Simulation summary

compound  space group  experiment  theory  result
antifluorite Na2Te  -  a = 7.31 Å (fluorite, X-ray diffraction)  revPBE  cell length a 7.443 Å
Cr2GeC MAX phase  -  a = 2.955, c = 12.107 Å (powder XRD)  r2SCANh  cell length a 3.029 Å; lattice parameter c 12.291 Å
CeN  #225  a = 5.019 Å (NaCl type, 298 K)  SCAN  cell length a 5.056 Å
LiCu3TiS4  P-43m  a = 5.506 Å (single crystal, 293 K, single-crystal X-ray diffraction)  LDA  cell length a 5.349 Å
Cs3Bi2I6Cl3  #164  a = 8.244, c = 10.034 Å (trigonal layered <111> halide perovskite, 300 K, synchrotron powder XRD refinement)  r²SCAN  cell length a 8.344 Å; lattice parameter c 10.110 Å
quartz-type GeO2  -  a = 4.987, c = 5.652 Å (α-quartz type, 299 K)  r²SCAN  cell length a 4.989 Å; lattice parameter c 5.678 Å
L21 Ni2TiIn  -  a = 6.098 Å (X-ray diffraction)  r2SCAN0  cell length a 6.032 Å
InI  #63  a = 4.763, b = 12.781, c = 4.909 Å (diffraction, on the paper's own axes)  r2SCANh  cell length a 4.882 Å; cell parameter along the b axis 12.898 Å; lattice parameter c 4.827 Å
monoclinic HfO2  #14  a = 5.116, b = 5.172, c = 5.295 Å (on the paper's own axes)  BLYP  cell length a 5.214 Å; cell parameter along the b axis 5.237 Å; lattice parameter c 5.420 Å; β 99.59 °
K2CuGa3Se6  C2/c  -  LDA  cell length a 10.839 Å; cell parameter along the b axis 10.855 Å; lattice parameter c 20.289 Å; β 97.74 °
cubic Si3N4  -  a = 7.734 Å (γ (cubic spinel), synchrotron radiation)  r²SCAN  cell length a 7.730 Å
isoferroplatinum (FePt3)  -  a = 3.866 Å (isoferroplatinum)  r2SCAN0  cell length a 3.879 Å